Simulation summary

orthorhombic Pd₂LiCs₃H₄ in No. 38
functional: DFT (r2SCAN)
theoretical E_g (direct): 0.781 eV

tetragonal Mn₂CaP₂ in No. 139, ↑↓↑↓ spin stacking of (110) planes
functional: SOGGA11
electronic density of states near the Fermi level (within about 0.4 eV): 0.947 states/eV per atom
max. atomic spin moment m_s: 0.620 μ_B
experiment: Mn2CaP2 (P-3m1): ordered moment 4.2 μB (single crystal, for Mn, 6 K, single-crystal neutron diffraction)

Sn5CdTe6 in C2/m, +3% uniaxial strain along [010]
functional: DFT (r2SCAN)
cell parameter a: 7.687 angstrom
unit-cell parameter b: 13.81 angstrom
lattice parameter c: 7.690 angstrom
volumetric mass density: 6.377 g/cm3
mean NN distance: 3.128 angstrom
minimum first-shell coordination distance d_min of Te: 3.074 angstrom

Pb2HgSn3S6 in C2/m
functional: DFT-PBEsol
median energy of optical transitions: 2.179 eV